DFT results

HfMo2Si6 (space group C222)
functional: MS1
mean atomic volume: 14.1 A^3/atom

SrZn3Si (space group I4mm)
functional: MS-PBEl
mean atomic volume: 19.5 A^3/atom

antiperovskite Mg<sub>3</sub>NAs (space group Pm-3m)
functional: MS-B86bl
mean atomic volume: 15.2 A^3/atom

HgZn3SSe3 (space group Cm)
functional: HSE06
mean atomic volume: 23.7 A^3/atom

NiZrSi (space group Pnma)
functional: PBEsol
mean atomic volume: 14.6 A^3/atom

Pb4SSe2Te (space group R3m), +3% biaxial strain in the (11-20) plane
functional: r2SCAN
mean atomic volume: 31.2 A^3/atom

β-silicon nitride (space group P6<sub>3</sub>/m)
functional: r2SCAN
mean atomic volume: 10.4 A^3/atom
lab value: volume = 10.39 Å³/atom (150 K, diffraction)

ScTiN2 (space group R-3m)
functional: PBEsol
mean atomic volume: 10.1 A^3/atom